{"formula": "zinc-blende GaAs", "sg": "F-43m", "case": "(110) surface, 8.0 Å film", "xc": "PET-OMat-S (machine-learned potential)", "surface energy [J/m2]": 0.55, "expt.": "surface energy = 0.76 J/m² (single crystal, (110) face, double cantilever beam)"}
{"formula": "rhombohedral TiHfCN(11-20) slab", "sg": "R3m", "case": "6.3 Å film", "xc": "PBE", "remark": "doubtful: it includes the strain energy of another functional's geometry", "surface energy [J/m2]": 3.17}
{"formula": "triclinic Si3GeC2O2S2", "sg": "P1", "xc": "MACE-MPA-0 (machine-learned potential)", "bulk modulus [GPa]": 44}
{"formula": "rhombohedral Al4C2Si", "sg": "R-3m", "xc": "PET-OMAD-S (machine-learned potential)", "elastic constant C44 [GPa]": 71.52}
{"formula": "monoclinic Lu2Si2O7(110) slab", "sg": "C2/m", "case": "10.6 Å film", "xc": "HSE06", "electron affinity [eV]": 2.07}
{"formula": "orthorhombic Se(110) slab", "sg": "Pbam", "case": "18.1 Å film", "xc": "LDA", "work function [eV]": 5.16, "expt.": "Se (grey, P3121): work function = 5.9 eV"}
{"formula": "trigonal Pb3S2Se", "sg": "P-3m1", "xc": "HSE06", "calculated smallest direct gap [eV]": 0.730}
{"formula": "monoclinic Si5C3Ge2", "sg": "Cm", "xc": "PBE+D3(BJ)", "density of states within about 0.4 eV of the Fermi level [states/eV per atom]": 0.155}
{"formula": "tetragonal NiCuAl2", "sg": "P4/mmm", "xc": "SevenNet-0 (machine-learned potential)", "remark": "doubtful: it relaxed to a cell whose proportions differ from the given one's by over 8%", "lowest optical phonon at the zone centre (negative if imaginary) [cm⁻¹]": 70.81}
{"formula": "monoclinic ZrTiSe4", "sg": "P2/m", "case": "nanosheet, 2 layers", "xc": "r2SCAN+SOC", "remark": "doubtful", "density of states within about 0.2 eV of the Fermi level [states/eV per atom]": 0.103}
{"formula": "cubic PtHg4", "sg": "Im-3m", "xc": "rSCAN", "density of states within about 0.4 eV of the Fermi level [states/eV per atom]": 0.183}
{"formula": "cubic Al3InN4", "sg": "Pm-3m", "xc": "PET-MAD-S 1.6 (machine-learned potential)", "highest zone-centre vibration of the computed cell [cm⁻¹]": 760.8, "energy of mixing from AlN and InN in the Fm-3m structure [meV/atom]": 243.0}
{"formula": "In2SbBi", "sg": "P4mm", "case": "Sn substituting for Sb, 12.5% Sn", "xc": "BLYP", "density of states within about 0.4 eV of the Fermi level [states/eV per atom]": 0.356}
{"formula": "rhombohedral Mg7SeTe6", "sg": "R-3m", "xc": "PBE", "lattice constant a [Å]": 4.179, "lattice constant c [Å]": 71.60}
{"formula": "trigonal C3Si", "sg": "P3m1", "case": "In_Si defect, 1 in 9", "xc": "vdW-DF2", "remark": "doubtful: it includes the strain energy of another functional's geometry", "substitution energy [eV]": 6.17}
{"formula": "orthorhombic In3GaPSb3", "sg": "Amm2", "case": "neutral V_Ga defect, 32-atom cell", "xc": "PBEsol", "calculated gap between filled and empty levels [eV]": 0.000}
{"formula": "trigonal NbSi3C4", "sg": "P3m1", "case": "P_C defect (site 2 of 4), 1 in 16", "xc": "r²SCAN", "substitution energy [eV]": 0.81}
{"formula": "tetragonal Bi2O2S", "sg": "I4/mmm", "xc": "PBEsol", "volume [Å³/atom]": 17.4}
{"formula": "orthorhombic CoFe(110) slab", "sg": "Cmme", "case": "9.1 Å film", "xc": "r²SCAN", "density of states within about 0.2 eV of the Fermi level [states/eV per atom]": 0.724, "spin polarisation near the Fermi level [%]": -68.87, "largest spin moment on one atom [μB]": 2.982}
{"formula": "tetragonal LaIrSi3", "sg": "I4mm", "case": "As_Si defect (5-fold site), 1 in 15", "xc": "vdW-DF-cx", "remark": "doubtful: it includes the strain energy of another functional's geometry", "substitution energy [eV]": 0.12}
{"formula": "MgZn2O3", "sg": "P3m1", "xc": "HSE06@PBE", "calculated widest gap near the Fermi level [eV]": 2.996, "calculated gap between filled and empty levels [eV]": 2.996, "expt.": "MgZn2O3 (alloy, P63mc): band gap = 3.99 eV (film, optical transmission)"}
{"formula": "gamma-Y2Si2O7", "sg": "P21/c", "case": "(010) surface, 5.4 Å film", "xc": "LDA", "remark": "doubtful: it includes the strain energy of another functional's geometry", "surface energy [J/m2]": 1.34}
{"formula": "cubic NiPdSi(110) slab", "sg": "F-43m", "case": "5.9 Å film", "xc": "PBEsol", "work function [eV]": 4.76}
{"formula": "tetragonal Hf2TiC3(110) slab", "sg": "I4/mmm", "case": "11.3 Å film", "xc": "r²SCAN", "density of states within about 0.2 eV of the Fermi level [states/eV per atom]": 0.133}
{"formula": "CoPd2Ni", "sg": "Pmm2", "xc": "r²SCAN", "density of states within about 0.2 eV of the Fermi level [states/eV per atom]": 0.784, "mean Fermi velocity [10⁵ m/s]": 3.763, "spin polarisation near the Fermi level [%]": -70.37, "largest spin moment on one atom [μB]": 2.192}
{"formula": "orthorhombic WRuO4(010) slab", "sg": "Cmmm", "case": "13.7 Å film", "xc": "vdW-DF-C09", "density of states within about 0.2 eV of the Fermi level [states/eV per atom]": 0.464}
{"formula": "rhombohedral Al2PAs", "sg": "R3m", "case": "Ge_As defect, 1 in 7", "xc": "PBE", "substitution energy [eV]": 2.00}
{"formula": "tetragonal AuCl", "sg": "I41/amd", "xc": "PBE+D3(BJ)", "lattice constant a [Å]": 6.816, "lattice constant c [Å]": 8.512, "density [g/cm³]": 7.807, "mean distance to the nearest neighbour [Å]": 2.314, "mean distance from Cl to its 2 nearest neighbours [Å]": 2.314, "expt.": "a = 6.734, c = 8.674 Å (single crystal), density = 7.57 g/cm³"}
{"formula": "Li3NbS4", "sg": "P-43m", "case": "As substituting for S, 1 in 16", "xc": "SCAN", "net spin moment of the cell [μB]": 1, "largest spin moment on one atom [μB]": 0.270}
{"formula": "wurtzite MgTe", "sg": "P63mc", "case": "I_Te defect, 1 in 18", "xc": "r²SCAN", "calculated widest gap near the Fermi level [eV]": 2.987, "calculated gap between filled and empty levels [eV]": 0.000, "expt.": "undoped MgTe (β, wurtzite, P63mc): band gap = 3.49 eV (direct)"}
{"formula": "rhombohedral PbSnSSe", "sg": "R3m", "case": "neutral Se_i defect, 28-atom cell, from the pure elements", "xc": "AM05", "remark": "doubtful: it includes the strain energy of another functional's geometry", "defect formation energy [eV]": 1.18}
{"formula": "monoclinic HfSiO4(001) slab", "sg": "P21/c", "case": "5.0 Å film", "xc": "PBEsol", "ionization energy [eV]": 6.13}